Calculated properties

LaP2 (space group Fm-3m) was studied in r²SCAN-L, where its volume equals 26.6 Å³ per atom. Measurements on LaP2 (Cc) find a volume of 22.77 Å³/atom (diffraction).
rhombohedral TaNb₂W₄Ti (space group No. 166) was studied in MACE-MPA-0 (machine-learned potential), where its volume equals 16.9 Å³ per atom.
tetragonal LuMn₂Sn₂ (space group No. 139) was studied in DFT-PBEsol (remark: not the ground state), where its volume equals 19.3 Å³ per atom.
L10 NiFe (uniaxially strained by +1.5% along [100]) was studied in EAM (force field) (remark: not the ground state), where its volume equals 10.4 Å³ per atom. Measurements on unstrained NiFe (P4/mmm) find a volume of 11.49 Å³/atom (diffraction).
tetragonal Bi₂AsSeCl (space group No. 119) was studied in DFT-PBEsol, where its volume equals 27.0 Å³ per atom.
triclinic Li₂AgTaSeS₃ (space group No. 1) was studied in DFT-PBEsol, where its volume equals 25.5 Å³ per atom.
Within PET-OMat-S (machine-learned potential), orthorhombic TaTiIr₁₀ (space group No. 47) ((001) biaxial strain, ε = -2%) is found to have a volume of 14.5 Å³ per atom.
MgSc2Fe (space group P4/mmm) (+2% biaxial strain in the (001) plane) was studied in DFT-r2SCAN, where its volume equals 19.6 Å³ per atom.
NaCu2VS4 (space group P-42m) was studied in DFT-PBEsol, where its volume equals 24.0 Å³ per atom.
monoclinic Mg₃MoO₆ (space group No. 12) was studied in PET-OMAD-S (machine-learned potential), where its volume equals 10.6 Å³ per atom.
Within DFT-PBEsol, orthorhombic Cs₂Na₂HfS₄ (space group No. 21) is found to have a volume of 33.1 Å³ per atom.
tetragonal Mn₂NiIn₃ (space group No. 123) was studied in MACE-MPA-0 (machine-learned potential), where its volume equals 17.2 Å³ per atom.
cubic NbCu₇ (space group No. 225) ((001) biaxial strain, ε = -0.8%) was studied in SevenNet-0 (machine-learned potential), where its volume equals 13.1 Å³ per atom.
Within SevenNet-l3i5 (machine-learned potential), Na2InBO4 (space group I-4) is found to have a volume of 12.3 Å³ per atom.
Within SevenNet-l3i5 (machine-learned potential), LiNbO3-type zinc metagermanate (space group No. 161) (4.5 GPa) is found to have a volume of 9.7 Å³ per atom.
hexagonal krypton (space group No. 194) was studied in r²SCAN+D3(BJ), where its volume equals 46.3 Å³ per atom.